Simulation summary

BEEF-vdW gives Ni3Sn2In (space group Cmcm, no. 63) an electronic DOS in a window of about ±0.4 eV centered on the Fermi energy of 0.547 states/eV per atom.
DFT-PBEsol gives Hf2InP (space group P63/mmc, no. 194) a calculated electronic band gap of 0.00 eV.
DFT-PBEsol predicts that B2PN (space group I-42d) has an ε(0) of 9.1.
DFT-PBEsol gives Na2FeSnS4 (space group Fmm2) (on the lattice of Ag2FeSnS4) (remark: doubtful: the gap is so narrow that the bands may be inverted) a CBM effective mass of 2.86 m₀.
EAM (force field) gives NiAgCu6 (space group Pmm2, no. 25) a volume per atom of 12.7 Å³/atom.
DFT-PBEsol gives Tl2WBr6 (space group Fm-3m, no. 225) (-2% isotropic strain within the (111) plane) a volume per atom of 28.1 Å³/atom.
DFT-PBEsol predicts that LiCu3ZrTe4 (space group P-43m) (+3.6% shear strain between [001] and [110]) has an absorption edge at α = 10 μm⁻¹ of 1.973 eV, a reflectivity R(λ = 589 nm) of 40.18 %, a n(589 nm) of 4.293, an extinction coefficient at 589 nm of 0.830, a n(193 nm) of 2.051 and an extinction coefficient at 193 nm of 2.035.
DFT-r2SCAN gives Sc3Ti5N8 (space group R-3m, no. 166) a length of lattice vector a of 6.116 Å, a c-axis lattice parameter of 15.04 Å, a density of 4.973 g/cm³, a mean NN distance of 2.145 Å, a shortest Sc–X distance (X in the first shell) of 2.204 Å and a largest Sc–ligand distance in the first coordination shell of 2.208 Å.
HSE06+D3(BJ) gives laitakarite (Bi4Se3) (space group R-3m) (-1.2% uniaxial strain along [11-20]) a volume per atom of 28.6 Å³/atom. In experiments on unstrained Bi4Se3 (R-3m), the volume is 30.08 Å³/atom (diffraction).
MN15-L gives HfPtS3Te (space group P3m1, no. 156) (+3% strain applied along the [0001] axis) (remark: doubtful) a harmonic average of the effective mass of holes over crystal directions of 3.265 m₀.
HSE06+D3(BJ) gives C3Se8 (space group P-1, no. 2) (1 GPa) a calculated electronic band gap of 1.67 eV.
DFT (LDA) gives Ta5WMn4 (space group P4/mmm, no. 123) (remark: doubtful: it includes the strain energy of another functional's geometry) a formation enthalpy of -0.18 eV/atom.
HISS gives C2H5N3O3 (space group Cc, no. 9) (4 GPa) a calculated smallest direct gap of 5.261 eV.
r2SCAN+D3(BJ) predicts that NaNbS2 (space group P-6m2, no. 187) (-1% isotropic strain within the (0001) plane) has a calculated electronic band gap of 0.73 eV.
DFT (LDA) predicts that CaIn2Sb (space group P4/mmm, no. 123) (3 GPa) (remark: doubtful) has a mean Fermi speed of 7.653 10⁵ m/s.
PET-OMat-S (machine-learned potential) gives BeSiAs2 (space group Amm2, no. 38) a formation enthalpy of -0.15 eV/atom.